zinc-blende InP (F-43m) by revPBE (remark: of the electrons alone, at long wavelengths) => index of refraction (n) 3.44, n_max − n_min 0.000 [expt.: refractive index = 3.327 (at 1000 nm)]
monoclinic CuF₂ by r2SCAN+rVV10 => Cu spin magnetic moment ms 0.74 Bohr magnetons [expt.: ordered moment = 0.75 μB (monoclinic distorted rutile, for Cu, neutron powder diffraction)]
calcite-type FeCO₃ by HSE06+D3, Reuss's bound, as under hydrostatic pressure (remark: D3 may have made this false) => bulk modulus 122 GPa [expt.: bulk modulus = 123.7 GPa (siderite)]
chalcopyrite CdSnAs2 (I-42d) by r2SCAN => formation energy per atom -0.2 eV/atom [expt.: formation enthalpy = -60.7 kJ/mol]